First-principles data

## scandium chloride, 2D sheet
HSE results
computed widest gap near the Fermi level: 5.511 eV
computed gap between filled and empty levels: 5.511 eV

## tetragonal barium triselenide (space group P-42_1m), neutral Se interstitial, 32 atoms/cell
HSE06@PBE results
computed widest gap near the Fermi level: 1.363 eV
computed gap between filled and empty levels: 1.363 eV
measured: undoped BaSe3 (P-421m): band gap 1.6 eV (powder, optical absorption edge)